DFT results

* C15 NaAu2, Pb_Na center, 1 in every 8 substituted: PET-OMAD-S (machine-learned potential) substitution energy 1.06 eV
* Ni (Fm-3m): PBE net moment 0.64 μB/atom; vs lab value: saturation moment per atom = 0.606 μB (extrapolated to 0 K)
* AlGa3P2As2 (R3m): PBE (remark: doubtful: the cell and its end members may not have kept one structure) energy of mixing from Al2PAs and Ga2PAs in the R3m structure 5.164 meV/atom
* Sn3SSeTe (P3m1, no. 156), V_Sn⁰ center (next to 3 S and 3 Se), 24-atom cell, chemical potentials of the pure elements: MS2 (remark: doubtful: it includes the strain energy of another functional's geometry) defect formation energy 0.55 eV
* tetragonal strontium titanate (I4/mcm, no. 140): RPBE (remark: doubtful) volume 12.5 Å³/atom; vs lab value: volume = 11.84 Å³/atom (diffraction)
* (10-10)-oriented hcp aluminum surface, 14.8 Å thick layer: PW91 density of states within about 0.4 eV of the Fermi level 0.445 states/eV per atom
* Sn2Ge2CSi7 (Cm, no. 8): SevenNet-l3i5 (machine-learned potential) volume 21.0 Å³/atom
* Ti2W2C3Si (P-3m1, no. 164), Nb_W center (3-fold site), x_Nb = 25%: rev-vdW-DF2 density of states within about 0.4 eV of the Fermi level 0.386 states/eV per atom